Simulation summary

1. rhombohedral LiRuO₃ (R3̄, No. 148): AM05 (remark: doubtful: the gap is so narrow that the bands may be crossed or inverted) calculated lowest direct bandgap 0.089 eV
2. orthorhombic AgCNS, ε_biax = +1% in the (001) plane: DFT (r2SCAN) volume 20.1 Å3/atom [experiment: unstrained AgCNS (Pnnm): volume = 20.16 Å³/atom (diffraction)]
3. Os2PO5 (I41/amd), -1% uniaxial strain along [001]: DFT (r2SCAN) calculated band gap 0.00 eV
4. orthorhombic CsTlCu₂Br₄ (I222, No. 23): DFT (r2SCAN) formation enthalpy -1.01 eV/atom
5. orthorhombic Ti₂WMoS₈ (Pmm2, No. 25): rev-vdW-DF2 formation enthalpy -1.15 eV/atom
6. tetragonal SrMoNO₂ (P4/mmm, No. 123): SOGGA calculated band gap 0.00 eV
7. rhombohedral GeSb₆S₁₀ (R3̄m, No. 166), ε_biax = -3% in the (0001) plane: hybrid DFT (HSE06) calculated band gap 0.81 eV
8. SrCu2SnSb2 (P-3m1): DFT-LDA calculated band gap 0.00 eV
9. In3GaPAs3 (P3m1), -0.75% biaxial strain in the (0001) plane: DFT (r2SCAN) volume 26.1 Å3/atom
10. tetragonal Al₄P₃Bi (I4̄2m, No. 121), in the unit cell of Ga₄P₃Bi: DFT (PBEsol) bulk modulus K 77 GPa
11. tetragonal BeMg₃S₄ (I4̄2m, No. 121), in the unit cell of BeCd₃S₄: DFT (PBEsol) CBM effective mass 0.25 mₑ
12. La3Ni4Ga2 (C2/m), -0.8% biaxial strain in the (100) plane: DFT (PBEsol) volume 18.8 Å3/atom [experiment: unstrained La3Ni4Ga2 (C2/m): volume = 19.89 Å³/atom (diffraction)]